Simulation summary

Calculations on trigonal ZrTiCl6 (P-31m) with rev-vdW-DF2 yield an a-axis lattice constant of 6.255 Å, a c lattice constant of 5.884 Å, a ρ_calc of 2.930 g/cm3 and a nearest-neighbor distance averaged over all atoms of 2.454 Å.
With DFT-PBE, we obtain for Sn2Si2Ge3C (Cm) (+1.5% biaxial strain in the (100) plane) a density of electronic states g(E) within roughly 0.2 eV on either side of the Fermi level of 0.184 states/eV per atom, a ΔE vs. the undeformed cell of 4.386 meV/atom and an average in-plane stress (σ_xx + σ_yy)/2 (tensile > 0) of 2.054 GPa.
With DFT-PBEsol, we obtain for rhombohedral LiAgSnNi3O8 (R3m) a ρ_calc of 5.967 g/cm3, a nearest-neighbor distance averaged over all atoms of 1.945 Å, an a-axis lattice constant of 5.844 Å, a c lattice constant of 15.18 Å and an average of the 6 shortest interatomic distances from the Sn site of 2.096 Å.
With DFT-PBEsol, we obtain for orthorhombic TaTi2VSi4 (Pmmm) ((001) in-plane biaxial strain of -2.4%) a density of electronic states g(E) within roughly 0.2 eV on either side of the Fermi level of 0.566 states/eV per atom.
Calculations on rhombohedral Mn2ZrTiO6 (R3) with DFT-PBEsol yield an E_f of -2.53 eV atom⁻¹.
Calculations on cubic MnZn (Pm-3m) with DFT-r2SCAN (remark: not the ground state; doubtful) yield a V/N of 14.4 Å³ per atom. When it is measured, the volume is 14.47 Å³/atom (diffraction).
Calculations on cubic boron monoarsenide (F-43m) with GW (G0W0 from PBE) yield a calculated E_g^dir of 4.100 eV. Experimentally, BAs (F-43m) has a smallest direct gap of 4.12 eV (zinc blende, 300 K, spectroscopic ellipsometry).
With MACE-MPA-0 (machine-learned potential), we obtain for hexagonal AgIn (P-6m2) a V/N of 21.2 Å³ per atom.